Calculated properties

Au4AgIn2Sn (Pmm2), -0.75% uniaxial strain along [100] / r2SCAN meta-GGA / longest Ag–neighbour distance in the first coordination sphere 3.036 Å / strain averaged over the two transverse directions 0.243 %
rhombohedral Ge7SeTe6 (R3, rhombohedral) / DFT (PBEsol) / volume per atom 26 Å³ per atom
CoPd (Fd-3m) / DFT (PBE) / D(E) averaged from about 0.4 eV below to about 0.4 eV above EF 1.238 states/eV per atom / spin polarization near the Fermi level -72.25 % / max. atomic spin moment ms 1.901 Bohr magnetons / energy relative to the ordered R-3m structure 2.321 meV per atom; vs observed: Co0.5Pd0.5 (alloy, Fm-3m): ordered moment = 1.97 μB (for Co, magnetic diffuse neutron scattering)
monoclinic Ru2FeNi (C2/m, monoclinic), +1.2% biaxial strain parallel to (001) / DFT (PBE) / net magnetic moment μ 0.5 μ_B/atom
tetragonal V6Cu2CO (P4/mmm, tetragonal), +3% (001) biaxial strain, out-of-plane dimension fixed / DFT (PBE) / D(E) averaged from about 0.2 eV below to about 0.2 eV above EF 1.131 states/eV per atom / mean in-plane stress σ∥ (positive = tensile) 11.59 GPa
rock-salt TiN (Fm-3m, cubic) / PET-OMat-S (machine-learned potential) / longitudinal wave speed cL in a polycrystal 9.509 km s⁻¹ / isotropic aggregate VS 5.360 km s⁻¹ / θD from the mean sound velocity 834.5 K; vs observed: longitudinal speed of sound = 9.4 km/s (Brillouin scattering), transverse speed of sound = 5.72 km/s (Brillouin scattering), Debye temperature = 636 K (rock-salt (B1))
cubic CrIr3 (Pm-3m, cubic) / MACE-MPA-0 (machine-learned potential) (remark: without LO-TO splitting) / maximum zone-center phonon frequency (no LO-TO splitting) 183 cm^-1
ZnF2 (P3121) / DFT (PBEsol) (remark: without LO-TO splitting) / maximum zone-center phonon frequency (no LO-TO splitting) 529 cm^-1; vs observed: ZnF2 (P42/mnm): highest zone-centre phonon = 522 cm⁻¹ (polarized Raman scattering at room temperature)
B3 ZnO, -3% biaxial strain parallel to (110) / Tersoff (force field) (remark: without LO-TO splitting) / maximum zone-center phonon frequency (no LO-TO splitting) 737 cm^-1; vs observed: ZnO (P63mc): highest zone-centre phonon = 552 cm⁻¹ (the silent B1 mode, at 10 K, by inelastic neutron scattering, on a single crystal)
hexagonal close-packed Al / SevenNet-0 (machine-learned potential) (remark: without LO-TO splitting) / maximum zone-center phonon frequency (no LO-TO splitting) 230 cm^-1
orthorhombic BaZrGa2Pb2 (Amm2, orthorhombic), constrained to the CaZrGa2Pb2 lattice / DFT (PBE) / D(E) averaged from about 0.2 eV below to about 0.2 eV above EF 0.538 states/eV per atom
monoclinic InGaO3 (C2/m, monoclinic), at p = 16 GPa / r2SCAN meta-GGA / volume per atom 11 Å³ per atom; vs observed: InGaO3 (P63/mmc) at ambient pressure: volume = 11.42 Å³/atom (diffraction)
trigonal InGaNSb (P3m1, trigonal) / DFT (PBEsol) / a-axis lattice constant 3.870 Å / lattice parameter c 6.604 Å / crystal density 6.208 g/cc / average nearest-neighbour interatomic distance 2.183 Å / minimum first-shell distance around Sb 2.573 Å / longest Sb–neighbour distance in the first coordination sphere 2.875 Å
orthorhombic InScN2 (Pna21, orthorhombic) / PET-OMAD-S (machine-learned potential) / bulk elastic modulus 137 GPa
HfZrSi2O8 (I-4m2), -0.8% biaxial strain in the (001) plane / PET-MAD-S 1.6 (machine-learned potential) / volume per atom 11 Å³ per atom
InGaSe2, free-standing 2D crystal, +4% in-plane biaxial strain / SCAN (remark: doubtful: the cell isn't fully relaxed) / IP 6.0 eV